Calculated properties

At the r²SCAN level, Cd_Pd in PdNi7 (Fm-3m, #225) (1/4 substitution) shows a density of states within about 0.4 eV of the Fermi level of 1.182 states/eV per atom and a largest spin moment on one atom of 0.836 μB.

When LaVO4 (P21/c) is measured, the optical gap is 3.4 eV (roughly, from a Tauc plot that assumes an indirect gap, at room temperature, by diffuse reflectance, on a polycrystal). At the B1WC level, monoclinic LaVO4 shows a calculated widest gap near the Fermi level of 4.993 eV and a calculated gap between filled and empty levels of 4.993 eV.

At the RPA@r2SCAN level, NaLi2MoO3F3 (R3, #146) (remark: doubtful: it includes the strain energy of another functional's geometry) shows an energy of mixing from Na3MoO3F3 and Li3MoO3F3 in the R3 structure of 6.420 meV/atom.

Measurements on SbSI (phase not stated) find a band gap of 2.0 eV (approximate value). At the LDA level, SbSI (C2/m, #12) shows a calculated widest gap near the Fermi level of 1.233 eV and a calculated gap between filled and empty levels of 1.233 eV.